We ran HSE06 on Mg₃TeO₆ (R3̄) and found that its computed least direct gap is 5.34 eV.

When Ag₂BaGe₂ (I4/mmm) is calculated with r2SCAN+rVV10, the volume is 23 Å³/atom. Experiment gives it a volume of 22.42 Å³/atom (diffraction).